According to PBEsol, Bi (space group C2/m) has a min. NN distance for Bi of 3.177 Å.
At the HSE06@PBE level, Na2Se (space group P63/mmc) shows a calculated band gap of 1.89 eV.
According to PBE, ZrTaAlC (space group P63mc) has a density of states within about 0.4 eV of the Fermi energy of 0.334 states/eV per atom.
According to rev-vdW-DF2, AuInSi (space group I4mm) has a calculated density of 9.428 g cm⁻³, a ⟨d_NN⟩ of 2.827 Å, an a-axis length of 3.186 Å and an average distance from the Au site to its 4 nearest neighbors of 2.673 Å.
When unstrained CoSi (P213) is measured, the highest zone-centre phonon is 420 cm⁻¹ (single crystal, infrared reflectivity). At the MACE-MPA-0 (machine-learned potential) level, B20 CoSi (space group P213) ((001) in-plane biaxial strain of +1.2%) (remark: without LO-TO splitting) shows a top zone-centre optical mode of 406 cm⁻¹.
According to PBE+D3(BJ), ordered W0.5Mo0.5S1.75Se0.25 (space group Cm) (+2.4% equibiaxial strain in (100), other strain components zero) has a ⟨d_NN⟩ of 2.430 Å, a smallest first-neighbour distance of sulfur of 2.409 Å and a maximum distance from S to its first-shell neighbors of 2.429 Å.
At the WC level, a 2D slab of ordered Hf0.75Zr0.25Se2 shows an ionisation energy of 5.56 eV.
At the SevenNet-l3i5 (machine-learned potential) level, TiSiO4 (space group I41md) shows a c44 of 139.9 GPa, a Voigt-Reuss-Hill Poisson ratio ν_VRH of 0.279, a longitudinal sound velocity v_l (polycrystalline) of 9.735 km/s, a polycrystalline transverse sound velocity of 5.388 km/s and a Debye temperature (elastic) of 848.5 K.
According to PBE, YScInN3 (space group P-3m1) (P-3m1 order with 33% unlike pairs) has a calculated band gap of 1.15 eV.
According to LDA, Sr2FeI6 (space group Fm-3m) (at 6 gigapascals) has an average volume per atom of 27.9 Å³/atom.
At the r²SCAN level, Ru5Rh (space group Pmm2) shows a calculated band gap of 0.00 eV.
According to WC, Mn3AuZn2 (space group Cmmm) has a magnetic moment per atom of 1.62 μ_B/atom.
According to PBEsol, ZrRu2N3 (space group Immm) has an average volume per atom of 10.2 Å³/atom.
At the PBE level, SmNiB4 (space group I4/mmm) shows an average volume per atom of 10.4 Å³/atom.
At the PET-MAD-S 1.6 (machine-learned potential) level, AlRuN2 (space group R-3m) (remark: without LO-TO splitting) shows a top zone-centre optical mode of 734 cm⁻¹.
According to AM05, ordered CsTa0.5Nb0.5O3 (space group P4/mmm) has an average volume per atom of 13.8 Å³/atom.
Experimentally, unstrained LaCrGe3 (hexagonal, P63/mmc) has a saturation moment per atom of 0.25 μB. At the revPBE level, LaCrGe3 (space group P63/mmc) ((0001) in-plane biaxial strain of -2%) shows a magnetic moment per atom of 0.25 μ_B/atom.
At the LDA level, Mo2CoNi2 (space group I4mm) (on the lattice of Fe2CoNi2) shows a calculated band gap of 0.00 eV.
According to LDA, Rb2CsScF6 (space group I4/m) (+2.4% biaxial strain in the (110) plane, other dimensions held) has an average electron effective mass of 0.49 mₑ.
According to PBE+D3(BJ), Sb2S3 (space group R-3m) (remark: doubtful: the gap is so narrow that the bands may be inverted) has an average electron effective mass of 0.18 mₑ.
According to SevenNet-l3i5 (machine-learned potential), EuSn3 (space group Pm-3m) (remark: not the ground state) has a lowest zone-center optical phonon frequency (negative if imaginary) of 34.28 cm⁻¹.
According to PBEsol, VMoGe4 (space group P21/m) (-2% uniaxial strain along [100]) has an average volume per atom of 15.1 Å³/atom.
According to SevenNet-0 (machine-learned potential), Li3PO4 (space group I4/mmm) has an incompressibility of 95 GPa.
At the r²SCAN level, In5GaAs6 (space group P31m) shows an incompressibility of 60 GPa.